First-principles data

Crystal; Space group; Method; Atomic volume [Å^3/atom]; measured
popovite (Cu5O2(AsO4)2); -; r2SCAN+U; 12; -
cadmium zinc sulfide (CdZnS2); I-42d, tetragonal; HSE06+D3; 22; -
SiO2; P21, monoclinic; r²SCAN; 16; SiO2 (P3221): volume 12.55 Å³/atom (diffraction)
intermetallic Ta4V5Cr3; P-6m2, hexagonal; r²SCAN; 14; -
SnSb4As3; R3m, rhombohedral; r²SCAN; 28; -
intermetallic Hf2Zr2CuAu; Cmmm, orthorhombic; r²SCAN; 20; -
CaScC; R3m; r²SCAN; 22; -
copper aluminum germanide (Cu9Al3Ge); P-43m, cubic; PBEsol; 12; -
intermetallic Ni2PdSn4; R-3m, rhombohedral; r²SCAN; 19; -
Sn2Ta2O7; P21; r²SCAN; 14; Sn2Ta2O7 (Fd-3m): volume 13.08 Å³/atom (diffraction)
InGaSe3; Cc; r2SCAN+rVV10; 27; -
lithium manganese nitride (LiMnN2); I-42d, tetragonal; r²SCAN; 11; -
Zn2Ni3O8; C2/m; r2SCAN+U; 10; -
Sn2Sb2Te2Se3; P-3m1, trigonal; r²SCAN; 30; -
chalcopyrite CuBS2; -; r²SCAN; 14; -
Ir2Si3S3; R-3, rhombohedral; r2SCAN+rVV10; 17; -
Be6TiGe2O12; P-1, triclinic; r²SCAN; 10; -
radium lead titanium oxide (Ra2PbTiO6); Amm2, orthorhombic; r²SCAN; 15; -
SrCo2Al9; I41/amd; r²SCAN; 16; -
intermetallic HfBi; Pnma, orthorhombic; r²SCAN; 26; -
HfTa2Nb4; I4/mmm; r²SCAN; 19; -
iron cobalt germanide (FeCo2Ge2); Pmma, orthorhombic; r²SCAN; 13; -
gallium vanadium oxide (GaVO4); C2221, orthorhombic; r2SCAN+U; 18; -
Be3CoS4; P3m1; r²SCAN; 15; -
magnesium tin antimonide (MgSn2Sb2); Cmc21, orthorhombic; r2SCAN+rVV10; 28; -
intermetallic Pt3Zn2Ga; Pmmm, orthorhombic; optB86b-vdW; 15; -
Sc2SCl2; P-3m1, trigonal; r2SCAN+rVV10; 21; -
niobium gallium silicide (NbGaSi); I41/amd, tetragonal; r²SCAN; 15; -
TmZr2Pt2AgSn3; P3m1, trigonal; r2SCAN+rVV10; 22; -
lanthanum tin oxide (La3SnO6); R-3, rhombohedral; r²SCAN; 18; -
molybdenum nitride (Mo3N2); Fddd, orthorhombic; vdW-DF-cx; 11; -
vanadium boride (V3B8); C2/m, monoclinic; r²SCAN; 8; -